formula  symmetry  system  theory  remark  result  measured
beta-Cu2P2O7  -  compare: mixture  RPBE  -  volume in RPBE 12.67 Å³ per atom; formation energy in RPBE -1.431 eV per atom; largest moment on an atom in RPBE 0.60 μB  volume 10.91 Å³/atom (diffraction)
CuZr3S6  R-3  compare: mixture  RPBE  -  volume in RPBE 21.37 Å³ per atom; formation energy in RPBE -1.294 eV per atom  -
SrAlO(BO3)  P2_12_12_1  compare: mixture  RPBE  -  volume in RPBE 12.30 Å³ per atom; formation energy in RPBE -2.684 eV per atom  -
Ti4O5  I4/m  compare: mixture  RPBE  -  volume in RPBE 10.45 Å³ per atom; formation energy in RPBE -2.497 eV per atom  -
Li4Fe2Ti2O9  Cmmm  compare: mixture  RPBE  -  volume in RPBE 10.50 Å³ per atom; formation energy in RPBE -2.054 eV per atom; largest moment on an atom in RPBE 3.59 μB  -
SmZn5  P6/mmm  compare: unasked  RPBE  4f levels left out  volume in RPBE 18.21 Å³ per atom; formation energy in RPBE -0.291 eV per atom  volume 17.68 Å³/atom (diffraction)
Li2Pt  P6/mmm  compare: elements  RPBE  -  volume in RPBE 14.10 Å³ per atom; formation energy in RPBE -0.537 eV per atom  volume 13.46 Å³/atom (diffraction)
Li2BiFe3O8  P4_332  compare: mixture  RPBE  -  volume in RPBE 12.04 Å³ per atom; formation energy in RPBE -1.191 eV per atom; largest moment on an atom in RPBE 3.67 μB  -
KNi4Sb2  R-3m  compare: mixture  RPBE  -  volume in RPBE 20.42 Å³ per atom; formation energy in RPBE -0.214 eV per atom  -
Hf9Se  P-6m2  compare: mixture  RPBE  -  volume in RPBE 22.74 Å³ per atom; formation energy in RPBE -0.184 eV per atom  -
LaPtSb  P6_3mc  compare: elements  RPBE  -  volume in RPBE 26.27 Å³ per atom; formation energy in RPBE -1.177 eV per atom  -
LaYO3  R3c  compare: mixture  RPBE  -  volume in RPBE 16.44 Å³ per atom; formation energy in RPBE -3.300 eV per atom  -